| crystal | space group | theory | remark | result | measured |
|---|---|---|---|---|---|
| Co3 Mn1 Si2 | P$\bar{3}$m1, No. 164 | r2SCAN | - | density 7.38 g/cm³; energy above competing phases 3 meV/atom; cohesive energy 4.94 eV/atom; states at Fermi level 0.22 per eV per atom | - |
| As1 La1 Mn1 O1 | R$\bar{3}$m, No. 166 | r²SCAN+rVV10 | - | largest atomic moment 3.97 μB; magnetisation 0.00 T; lead of parallel spins over the best other order -334 meV per magnetic atom | As1 La1 Mn1 O1 (tetragonal, P4/nmm): ordered moment = 3.34 μB (powder, for Mn, 2 K, neutron diffraction) |
| scheelite SrWO4 | I41/a | r2SCAN | - | strain at the best simple match to Ge(001) that keeps its symmetry 4.5 % | - |
| zinc-blende lithium chloride(110) | - | HSE06, with the vacuum from r²SCAN | - | ionisation energy by HSE06 8.57 eV; electron affinity by HSE06 1.19 eV | - |
| As1 Cr1 Nd1 O1 | P4/nmm, No. 129 | r2SCAN | - | strain at the best match to Fe(001) that keeps its symmetry 0.6 %; smallest cell that fits Fe(001) within 2% 16 Å²; strain at the best simple match to Fe(001) that keeps its symmetry 0.6 %; strain at the best simple match to Fe(001) 0.6 % | - |
| NdCr2AsO | I41/amd | r2SCAN | 4f moments left out | largest atomic moment 2.85 μB; magnetisation 0.00 T; size of the spin polarisation at Fermi level 0.0 %; lead of parallel spins over the best other order -418 meV per magnetic atom | - |
| Ba1 La2 O5 Zn1 | I4/mcm, No. 140 | r2SCAN | - | net moment 0.00 μB per atom | - |
| alpha-yttrium fluorosulfide | P4/nmm, No. 129 | r2SCAN | - | volume 16.2 Å³ per atom | YSF (P63/mmc): volume = 19.88 Å³/atom (diffraction) |